{"formula": "trigonal ordered Sc0.5Al0.5N", "sg": "P3m1", "case": "-2.4% biaxial strain in the (0001) plane", "xc": "MS0", "volume [Å³/atom]": 12.2}
{"formula": "monoclinic ordered SrCaSi0.5Ge0.5O4", "sg": "C2", "xc": "rigid-ion Morse (force field)", "volume [Å³/atom]": 14.8}
{"formula": "trigonal C2HfNNb2", "sg": "P3m1", "xc": "PBEsol", "lowest zone-centre optic mode frequency (negative when imaginary) [1/cm]": 117.4}
{"formula": "cubic V4WZr", "sg": "F-43m", "xc": "optB88-vdW", "volume [Å³/atom]": 15.2}
{"formula": "monoclinic Br6F3Lu2Y", "sg": "C2/m", "case": "+1% uniaxial strain along [001]", "xc": "rVV10", "remark": "without LO-TO splitting", "highest-frequency Γ mode without LO–TO splitting [1/cm]": 507}
{"formula": "orthorhombic SiTaZr", "sg": "Fmmm", "xc": "r²SCAN", "volume [Å³/atom]": 17.4}
{"formula": "TiTa4Mo", "sg": "P-1", "xc": "HSE06", "near-Fermi-level density of states (DOS, window half-width ≈ 0.4 eV) [states/eV per atom]": 0.924}
{"formula": "tetragonal AsCuFSr", "sg": "P4/nmm", "xc": "HSEsol", "lowest zone-centre optic mode frequency (negative when imaginary) [1/cm]": 61.58}
{"formula": "tetragonal ordered Sn0.5Ge0.5O2", "sg": "I-4m2", "case": "+1% biaxial strain in the (001) plane", "xc": "SCAN+rVV10", "volume [Å³/atom]": 12.1}
{"formula": "cubic antiperovskite ILi3O", "xc": "PET-MAD-S 1.6 (machine-learned potential)", "volume [Å³/atom]": 14.1}
{"formula": "Ga5N4Sb", "sg": "I-4m2", "xc": "optB88-vdW", "volume [Å³/atom]": 15.2}
{"formula": "monoclinic NiO6Zn5", "sg": "C2/m", "case": "+1.5% shear strain between [100] and [010]", "xc": "HSE06", "average nearest-neighbor distance [Å]": 2.112, "distance from oxygen to the closest atom in its first coordination shell [Å]": 2.105, "longest O–X distance (X = first-shell neighbor) [Å]": 2.164}
{"formula": "monoclinic NbPt3Ru6Ta2", "sg": "C2/m", "case": "at 6 GPa", "xc": "SevenNet-0 (machine-learned potential)", "remark": "without LO-TO splitting", "highest-frequency Γ mode without LO–TO splitting [1/cm]": 201}
{"formula": "monoclinic Ag3AlSr2", "sg": "Cm", "xc": "PET-MAD-S 1.6 (machine-learned potential)", "Hill-averaged shear modulus G_H [GPa]": 19.17, "Hill-averaged Young's modulus [GPa]": 49.72, "VRH Poisson's ratio": 0.297, "v_L (polycrystal) [km s⁻¹]": 3.405, "polycrystalline transverse sound velocity [km s⁻¹]": 1.831, "elastic Debye temperature θ_D [K]": 206.9}
{"formula": "FrLiS", "sg": "Cmcm", "xc": "r²SCAN", "volume [Å³/atom]": 36.7}
{"formula": "TiPdCuAu", "sg": "I-4m2", "xc": "PBEsol+SOC", "net magnetic moment μ [Bohr magnetons per atom]": 0.11}
{"formula": "MnP-type PtGe", "sg": "Pnma", "xc": "r²SCAN", "formation enthalpy [eV per atom]": -0.47, "experiment": "formation enthalpy = -90.79 kJ/mol, or -0.4705 eV/atom (direct synthesis calorimetry)"}
{"formula": "orthorhombic BaGaPdZn2", "sg": "Imm2", "case": "at 2 GPa", "xc": "PET-MAD-S 1.6 (machine-learned potential)", "lowest zone-centre optic mode frequency (negative when imaginary) [1/cm]": 43.09}
{"formula": "tetragonal AsF5ORb2", "sg": "I4mm", "case": "-1% biaxial strain in the (110) plane", "xc": "r²SCAN", "strain-induced change in total energy [meV/atom]": 0.329, "mean biaxial stress (tension positive) [GPa]": -0.305}
{"formula": "NaHg2GaTe4", "sg": "I-42m", "xc": "MACE-MPA-0 (machine-learned potential)", "elastic stiffness constant C44 [GPa]": 11.64, "VRH Poisson's ratio": 0.354, "v_L (polycrystal) [km s⁻¹]": 2.622, "polycrystalline transverse sound velocity [km s⁻¹]": 1.245, "elastic Debye temperature θ_D [K]": 125.7}
{"formula": "tetragonal CaHfNi2", "sg": "P4/mmm", "xc": "HSE06", "formation enthalpy [eV per atom]": -0.26}
{"formula": "rhombohedral Cd2Mg4S5Se", "sg": "R3m", "xc": "LDA+U", "volume [Å³/atom]": 23.2}
{"formula": "KNaTl2Br4", "sg": "P2/m", "xc": "r²SCAN", "formation enthalpy [eV per atom]": -1.51}
{"formula": "monoclinic Al4Au4LaSc2Y", "sg": "C2/m", "xc": "PET-OMAD-S (machine-learned potential)", "formation enthalpy [eV per atom]": -0.77}